At the GGA-PBEsol level, Bi2LaO4Cl in P4/mmm (+1.5% shear strain between [110] and [001]) shows a mean distance to the nearest neighbour of 2.403 Å, a shortest distance from La to its first shell of neighbours of 2.473 Å and a longest distance from La to its first shell of neighbours of 2.478 Å. At the PET-MAD-S 1.6 (machine-learned potential) level, CuAu-ordered GaP0.5As0.5 shows a volume of 21 Å³ per atom. At the GGA-PBEsol level, GaSn in P6_3mc shows a formation energy of 0.2 eV per atom. According to GGA-PBE, CsKTeCl6 in F-43m (+3% biaxial strain in the (111) plane) has a hole mass (harmonic mean over directions) of 2.574 m_e, an energy relative to the unstrained cell of 1.017 meV/atom and a mean in-plane stress, positive in tension of 0.412 GPa. According to GGA-PBE, ZnAgZrC2 in I-4m2 (at 6 GPa) has a density of states within about 0.2 eV of the Fermi level of 0.427 states/eV per atom. According to PBEsol+SOC, a sheet of CuCdAsBr (on the lattice of CuZnAsBr) has a density of states within about 0.2 eV of the Fermi level of 0.239 states/eV per atom. According to PBE+D3(BJ), GaIn5Te2Se4 in P3m1 has a lattice constant a of 4.094 Å, a lattice constant c of 25.02 Å, a density of 5.556 g/cm³, a mean distance to the nearest neighbour of 2.697 Å, a shortest distance from Te to its first shell of neighbours of 2.812 Å and a longest distance from Te to its first shell of neighbours of 2.815 Å. According to PBE+D3(BJ), Al3B3N4As2 in Amm2 has a formation energy of -0.2 eV per atom. At the GGA-PBEsol level, ZrSi5N8 in R-3m (remark: without LO-TO splitting) shows a highest zone-center phonon frequency of 926 cm⁻¹. According to DFT-LDA, Bi2Sb4Se2Te7 in C2/m has a volume of 31 Å³ per atom. According to GGA-PBEsol, HfO2 in P42/nmc (-1.2% biaxial strain in the (001) plane) has a static dielectric constant of 43. As measured, unstrained HfO2 (phase not stated) has a static permittivity of 25 (bulk value). According to GGA-PBEsol, HgPbTe2 in R-3m (at 1 GPa) has a volume of 29 Å³ per atom. At the GGA-PBE level, a sheet of SnPbO2 (+4% biaxial strain in its plane) (remark: doubtful) shows an electron affinity of 3.3 eV. At the SCAN level, ordered Mg0.2Zn0.8O in I-4m2 (at 5 GPa) shows a hole mass (harmonic mean over directions) of 0.774 m_e. According to SevenNet-0 (machine-learned potential), RuAlTi2O6 in R3 has a formation energy of -2.5 eV per atom. According to GGA-PBEsol, delta′-NbN in P63/mmc (remark: without LO-TO splitting) has a highest zone-center phonon frequency of 663 cm⁻¹. At the GW (G₀W₀@PBE) level, LiH in Fm-3m (+1.8% shear strain between [110] and [001]) shows a computed smallest direct gap of 4.837 eV. According to PET-OMAD-S (machine-learned potential), ordered Ge0.5Si4.5C in Cm has an elastic Debye temperature of 603.3 K. At the GGA-PBE level, AuGaSTe in Pm shows a mean distance from the Au site to its 4 nearest neighbours of 2.757 Å. According to GGA-PBE, AlNbO4 in P-4m2 has a volume of 10 Å³ per atom. At the r²SCAN level, B2 CdSm (remark: without LO-TO splitting) shows a highest zone-center phonon frequency of 104 cm⁻¹. At the PW91 level, ordered PtGe0.25Si0.75 in Pm (+1% biaxial strain in the (010) plane) shows a density of states within about 0.2 eV of the Fermi level of 0.237 states/eV per atom. According to HSE06@PBE, a sheet of HfZrS4 (+2.4% uniaxial strain along a shortest lattice vector) has a computed smallest direct gap of 2.171 eV. According to GW (G₀W₀@PBE), ordered In0.5Ga0.5N in P-4m2 (+4.5% uniaxial strain along [001]) has a computed band gap of 0.7 eV. When In0.5Ga0.5N (alloy, wurtzite, P63mc) is measured, the band gap is 1.75 eV (film, 295 K, optical absorption).